First-principles data

formula	symmetry	case	theory	remark	result	measured
Ca2HfZrSbP3	Pm, #6	at 2 GPa	r2SCAN meta-GGA	without LO-TO splitting	highest optical phonon frequency at Γ 325 cm⁻¹	-
RbAg3Te2	P-3m1	-	r2SCAN meta-GGA	-	hole eff. mass (directional harmonic avg.) 0.529 m0	-
LaReSi2	Cmcm, #63	-	DFT-LDA	-	theoretical band-gap energy 0.00 eV	-
KAgC2	P4/mmm, #123	-1.5% biaxial strain in the (110) plane	DFT (PBEsol)	without LO-TO splitting	highest optical phonon frequency at Γ 2026 cm⁻¹	unstrained KAgC2 (P4/mmm): highest zone-centre phonon 1963 cm⁻¹ (Raman)
MgMn2Au3	P4/mmm, #123	-	SevenNet-l3i5 (machine-learned potential)	not the ground state; doubtful: it relaxed to a cell whose proportions differ from the given one's by over 8%	elastic stiffness constant C44 31.55 GPa; Poisson's ratio (Hill) 0.441	-
Sc2TeSe	R3m	-	DFT (PBEsol)	-	N(E) within ~0.2 eV of EF 0.257 states/eV per atom; mean magnitude of the group velocity on the Fermi surface 2.637 10⁵ m/s; G_VRH 48.34 GPa; E_Hill 121.1 GPa; relative energy E_rel (reference: P63/mmc structure) 35.52 meV/atom; Poisson's ratio (Hill) 0.253	-
zinc chromate	P2/c, #13	-	r2SCAN meta-GGA	-	mass density 5.045 g/cm3; average nearest-neighbor distance ⟨dNN⟩ 1.744 angstrom; lattice parameter a 4.556 angstrom; lattice constant b 5.615 angstrom; unit-cell edge length c 4.667 angstrom; conventional unit cell angle β 90.82 °	-
barium cuprate	P4/mmm, #123	-	PBEsol+D4	-	lowest ω_opt(Γ) (< 0 if imaginary) 138.8 cm⁻¹	-